ScNbAl₄ in F4̄3m; DFT (r2SCAN); volume: 17 Å³/atom
ordered Cd₀.₅Mg₀.₅S₀.₇₅Se₀.₂₅ in Pmm2; DFT (r2SCAN) (remark: without LO-TO splitting); highest zone-center phonon: 372 cm-1
Al4CO4 in Cmc21, +1.5% uniaxial strain along [001]; DFT-PBEsol; energy relative to the unstrained cell: 1.333 meV/atom; uniaxial stress, positive in tension: 2.312 GPa
LiSr₂CuO₄ in P4/mmm; DFT-PBEsol (remark: doubtful: the gap is so narrow that the bands may be inverted); hole mass (harmonic mean over directions): 0.983 m_e
Mo₃STe₅ in P3m1; rVV10 (remark: without LO-TO splitting); highest zone-center phonon: 306 cm-1
LaFe2C2 in I4/mmm, +4.5% biaxial strain in the (001) plane, other dimensions held; MACE-MPA-0 (machine-learned potential) (remark: without LO-TO splitting); highest zone-center phonon: 539 cm-1
Cu, +1% uniaxial strain along [001]; AM05; density of states within about 0.2 eV of the Fermi level: 0.295 states/eV per atom; mean Fermi velocity: 10.99 10⁵ m/s; Drude plasma energy (mean over directions): 9.124 eV; Drude plasma energy (in the basal plane): 9.125 eV; Drude plasma energy (along c): 9.123 eV; resistivity times mean free path, ρλ (mean over directions): 6.531 10⁻¹⁶ Ω m² [observed: unstrained Cu (Fm-3m): plasma energy = 9.3 eV (optical constants), plasma energy = 8.4 eV (300 K, infrared Drude fit), plasma energy = 8.8 eV (Drude fit to optical data)]
ordered Sr₀.₅Ca₀.₅Br in R3̄m, +3% uniaxial strain along [1-100], other dimensions held; hybrid DFT (HSE06); density of states within about 0.2 eV of the Fermi level: 0.291 states/eV per atom; mean Fermi velocity: 4.774 10⁵ m/s; energy relative to the unstrained cell: 2.505 meV/atom; uniaxial stress, positive in tension: 0.622 GPa
Mg₂CdCuS₄ in R3m; r2SCAN+SOC (remark: doubtful: it includes the strain energy of another functional's geometry); formation energy: -1.0 eV/atom
Ta₂NbRu in Fm3̄m; hybrid DFT (HSE06) (remark: doubtful: it includes the strain energy of another functional's geometry); formation energy: -0.4 eV/atom
Li₃SeO₄F in P4̄3m; hybrid DFT (HSE06); formation energy: -1.7 eV/atom
AlYO₃ in P2₁/m; hybrid DFT (HSE06); calculated smallest direct gap: 4.429 eV
ordered Ca₂SnSe₂.₅S₀.₅ in C2; PET-OMAD-S (machine-learned potential); volume: 25 Å³/atom
CaEuSn₄ in P2/m; DFT-PBEsol; volume: 29 Å³/atom
HfS₂Cl₂ in P1̄; rVV10; formation energy: -1.5 eV/atom
VRu₃B in Pm3̄m; MS1; volume: 13 Å³/atom